Calculated properties

formula	symmetry	case	measured	functional	remark	result
monoclinic C4H12Al2B12Cl12	P21/c, monoclinic	at 1 GPa	C4H12Al2B12Cl12 (P21/c) at ambient pressure: volume = 15.47 Å³/atom (100 K, diffraction)	rVV10	-	mean atomic volume 14.0 Å³/atom
trigonal WTi2S2Se2Te2	P3m1, trigonal	same cell size and shape as WMo2S2Se2Te2	-	r²SCAN	-	theoretical VBM–CBM gap 0.00 eV
orthorhombic Fe2Ni	Immm, orthorhombic	-	-	optB86b-vdW	-	net spin moment 1.91 μB/atom
Cu5Co7	P3m1	-	-	PBEsol	doubtful	c-axis lattice parameter 24.58 Å
rhombohedral SnBi2HfO6	R3, rhombohedral	-	-	r²SCAN	-	directionally averaged hole effective mass (harmonic mean) 0.785 mₑ; stiffness matrix element C11 157.0 GPa; stiffness matrix element C12 141.9 GPa; stiffness matrix element C13 37.70 GPa; stiffness matrix element C33 75.93 GPa
Hg8SeTe7	Pmm2	-	-	HSEsol	-	theoretical VBM–CBM gap 0.00 eV
CsNaO2	C2/c	-	-	LDA	-	conduction-band effective mass 0.72 mₑ
tetragonal FePb4	P4/mcc, tetragonal	-	-	r²SCAN	doubtful	bulk modulus 28 GPa
monoclinic In2PAs	Pm, monoclinic	-	-	GFN1-xTB (tight binding)	-	elastic-constant Debye temperature T_D 211.1 K
monoclinic VSn2TaTe7Se	Pm, monoclinic	-	-	LDA	-	N(E) within ~0.4 eV of E_F 0.537 states/eV per atom
Pd2Pt2Al	I4/mmm	+3% uniaxial strain along [100], other dimensions held	-	EAM (force field)	-	total energy per atom referenced to zero strain 10.50 meV per atom; tension-positive uniaxial stress 6.719 GPa
Mo4Ru2NiAl9	P4mm	-	-	PBEsol	-	N(E) within ~0.4 eV of E_F 0.533 states/eV per atom
rhombohedral Na2InBiI6	R3, rhombohedral	-	-	HSE06	-	theoretical E_g (direct) 2.268 eV; directionally averaged hole effective mass (harmonic mean) 0.449 mₑ
trigonal TiPtTe4	P-3m1, trigonal	-	-	HSE06+D3(BJ)	-	theoretical VBM–CBM gap 0.00 eV
monoclinic SnGePb4	Cm, monoclinic	-2% uniaxial strain parallel to [010]	-	PBEsol	-	N(E) within ~0.2 eV of E_F 0.222 states/eV per atom; total energy per atom referenced to zero strain 1.459 meV per atom; tension-positive uniaxial stress -0.656 GPa
hexagonal AlSe2	P63/mmc, hexagonal	-	-	SevenNet-0 (machine-learned potential)	doubtful: it includes the strain energy of another functional's geometry	formation energy -0.52 eV/atom